MACE-MPA-0+D3(BJ) (machine-learned potential) run on InNaGeS₄ (No. 82) finished: volume = 25.8 Å³/atom
HSE06+D3 run on C4H8N2O3 (P21), at 1 GPa finished: volume = 7.6 Å³/atom; vs experimental value: C4H8N2O3 (P21) at ambient pressure: volume = 8.03 Å³/atom (90 K, diffraction)
DFT-PBEsol run on Ti3CoS6 (R3), R3 order with 50% unlike pairs finished: volume = 16.1 Å³/atom
rVV10 run on C7H8S (P21) finished: volume = 10.2 Å³/atom
DFT-PBEsol run on CaFe4Sb12 (Im-3) finished: volume = 21.9 Å³/atom
r2SCAN+D4 run on C9H3Cl2NO2S (C2/c) finished: volume = 13.0 Å³/atom; vs experimental value: volume = 13.11 Å³/atom (120 K, diffraction)
CHGNet 0.3.0 (machine-learned potential) run on Ir₃Co₃Sc₂B₄ (No. 191) finished: volume = 11.7 Å³/atom
DFT-PBEsol run on CaSrTeO₅ (No. 1) finished: volume = 15.8 Å³/atom
DFT-PBEsol run on Cu₄PdAg₃Hf₄ (No. 38) finished: volume = 16.1 Å³/atom
r2SCAN+D3(BJ) run on C₁₆H₈N₂ (No. 2), at 0.5 GPa finished: volume = 9.7 Å³/atom; vs experimental value: C16H8N2 (P-1) at ambient pressure: volume = 10.38 Å³/atom (103 K, diffraction)
DFT-HSE06 run on ordered Al₀.₅Ga₀.₅ (No. 63) (remark: doubtful: it relaxed to a cell whose proportions differ from the given one's by over 8%) finished: volume = 18.6 Å³/atom
r2SCAN+rVV10 run on SnTe (No. 62), +1% uniaxial strain along [010] finished: volume = 32.4 Å³/atom; vs experimental value: unstrained SnTe (Fm-3m): volume = 31.11 Å³/atom (diffraction)
PET-MAD-S 1.6 (machine-learned potential) run on Y₆Te₂S (No. 12) (remark: doubtful: the cell's symmetry or starting geometry may have kept it from a lower structure) finished: volume = 30.6 Å³/atom
DFT-HSE06 run on NaSeO4 (P-1) finished: volume = 14.6 Å³/atom
DFT-PBEsol run on NaAu3ZrTe4 (P-42m), -3.6% biaxial strain in the (100) plane finished: volume = 28.7 Å³/atom
PET-OMat-S (machine-learned potential) run on AlCuCo (No. 107), -1.5% uniaxial strain along [100] finished: volume = 11.9 Å³/atom